Computed values

compound; space group; functional; result; lab value
C15H10N2O; P-1, #2; r²SCAN+rVV10; volume 9.9 Å³/atom; -
ZnFe4; I4/m, #87; r²SCAN; "resistivity times mean free path along worst axis 10.3 ×10⁻¹⁶ Ω m²; spin polarisation of current 75 %"; -
NiEuAtO6; P312, #149; r²SCAN+U; "nearest neighbours (At–O) 2.00 Å; nearest neighbours (Ni–O) 2.05 Å; nearest neighbours (Eu–O) 2.36 Å"; -
C7H7Cl2NO2S; P-1, #2; HSE; "theoretical least direct gap 4.75 eV; theoretical band gap with spin-orbit coupling 4.59 eV"; -
C8H12Br2O; P-1, #2; r²SCAN+rVV10; electron effective mass 2.90 m_e; -
IrFe3; R-3m, #166; r²SCAN; "reflectance (450 nm) 52 %; reflectance (550 nm) 56 %; reflectance (633 nm) 60 %; reflectance (650 nm) 61 %"; -
MnK2Br6; P21/c, #14; r²SCAN+U+rVV10; "Curie temperature 12 K; mean field temperature 16 K; Curie Weiss temperature 16 K; magnon bandwidth 4.0 meV; spin wave stiffness 23 meV Å²; exchange stiffness 0.10 pJ/m"; -
Ru4FeHf5; P4/mmm, #123; r²SCAN; "plasma frequency 3.29 eV; rms Fermi velocity 5.45 ×10⁵ m/s; resistivity times mean free path 27.0 ×10⁻¹⁶ Ω m²; lowest plasma frequency 2.26 eV; highest plasma frequency 3.70 eV; resistivity times mean free path along best axis 21.5 ×10⁻¹⁶ Ω m²"; -
NaMn(SCN)3·3H2O; P-3; HSE; theoretical band gap 4.38 eV; -
CuKCs2F6; Fm-3m, #225; r²SCAN; largest spin moment within a sphere 1.22 μB; -
IrMoNb2; P4/mmm, #123; r²SCAN; "nearest neighbours (Nb–Ir) 2.77 Å; nearest neighbours (Nb–Mo) 2.77 Å"; -
P; Pmna, #53; r²SCAN+rVV10; "permittivity at 633 nm (ε1) 13; permittivity at 633 nm (ε2) 2.8"; -
Ga2Sc5Te; I4/mcm, #140; r²SCAN; states at Fermi level with spin-orbit coupling 0.72 per eV per atom; -
RhPdP; F-43m; r²SCAN; "interband ε2 (3 eV) 8.6; interband ε2 (5 eV) 9.2"; -
Mg3La4; I4/mmm, #139; r²SCAN; "reflectance (450 nm) 68 %; reflectance (550 nm) 69 %; reflectance (633 nm) 70 %; reflectance (650 nm) 69 %"; -
SnGa10Ag2; Fmmm, #69; r²SCAN; "states at the Fermi level per eV per atom of its element (Ag 4d) 0.055; states at the Fermi level per eV per atom of its element (Ga 4s) 0.094; states at the Fermi level per eV per atom of its element (Ga 4p) 0.25; states at the Fermi level per eV per atom of its element (Sn 5s) 0.081; states at the Fermi level per eV per atom of its element (Sn 5p) 0.54"; -
Pt12Mg3Ge; P4/mmm, #123; r²SCAN; states at Fermi level with spin-orbit coupling 0.86 per eV per atom; -
CuPtPd4; P2/m, #10; r²SCAN; site moments (Pt) 0.20 μB; -
CuNi2Y2; Immm, #71; r²SCAN; "interband ε2 (0.5 eV) 63; interband ε2 (0.75 eV) 52; interband ε2 (1 eV) 33; interband ε2 (1.25 eV) 28; interband ε2 (1.5 eV) 22; interband ε2 (2 eV) 21"; -
Ni6ScB4; I-42m, #121; r²SCAN; "unscreened plasma energy of free electrons 2.52 eV; least unscreened plasma energy over polarisations 1.79 eV; lowest plasmon 19.71 eV; plasmonic quality −ε1/ε2 at 633 nm 0.35; sunlight absorbed by an opaque piece 40 %; daylight through a 10 nm film 28 %"; -
Pd3MgB; Cc, #9; r²SCAN; "absorption of a small sphere in water (400 to 700 nm) 19 μm²/μm³; absorption of a small sphere in water (700 to 1350 nm) 6.0 μm²/μm³"; -
Ru2DyGe2; I4/mmm, #139; r²SCAN; "shear modulus 66.1 GPa; Young's modulus 173 GPa; Poisson ratio 0.31; density 9.65 g/cm³; hydrostatic bulk modulus 149 GPa; universal anisotropy index 0.18"; -
Cu2LiO2; Pnma, #62; r²SCAN; formation energy -1.10 eV/atom; formation enthalpy -555.8 kJ/mol, or -1.152 eV/atom (powder, 298 K, HCl solution calorimetry at room temperature)
Rb3Tl2Br5; C2/m; HSE; "theoretical least direct gap 4.21 eV; theoretical band gap with spin-orbit coupling 3.87 eV; theoretical least direct gap with spin-orbit coupling 3.91 eV"; -
EuFe2Se4O12; P2/m, #10; r²SCAN+U; "electrons per atom (filled shells, Eu 5d) 0.9; band centre from the Fermi level (filled shells, Eu 5d) -4.69 eV; electrons per atom (filled shells, Eu 4f) 6.5; band centre from the Fermi level (filled shells, Eu 4f) -0.68 eV; electrons per atom (filled shells, Fe 3d) 5.7; band centre from the Fermi level (filled shells, Fe 3d) -6.47 eV"; -
Fe4TiHf3; P4/mmm, #123; r²SCAN; bulk modulus 167 GPa; -
CrMnGeF6; Cc, #9; r²SCAN+U; "mean spins with what they induce (Mn) 5 μB; mean spins with what they induce (Cr) 4 μB"; -
TlSrPO4; P21/m; r²SCAN+rVV10 shifted to the HSE06 gap; "refractive index at 589 nm (at 6° from a) 1.79; refractive index at 589 nm (along b) 1.82; refractive index at 589 nm (nearly perpendicular to the ab plane) 1.83"; -
Pd9Mg2Sb; P4/mmm, #123; r²SCAN; bulk modulus 149 GPa; -
GaRhMg4; C2/c, #15; r²SCAN; "unscreened plasma energy of free electrons 3.80 eV; least unscreened plasma energy over polarisations 3.25 eV; lowest plasmon 11.15 eV; plasmonic quality −ε1/ε2 at 633 nm 0.85; sunlight absorbed by an opaque piece 27 %; daylight through a 10 nm film 24 %"; -
W2CoRh; I4/mmm; r²SCAN; resistivity times mean free path along worst axis 15.7 ×10⁻¹⁶ Ω m²; -
Cu4ZrY; P4/mmm, #123; r²SCAN; "elastic constant (C11) 135 GPa; elastic constant (C12) 93.1 GPa; elastic constant (C13) 93.2 GPa; elastic constant (C33) 165 GPa; elastic constant (C44) 42.8 GPa; elastic constant (C66) 84.0 GPa"; -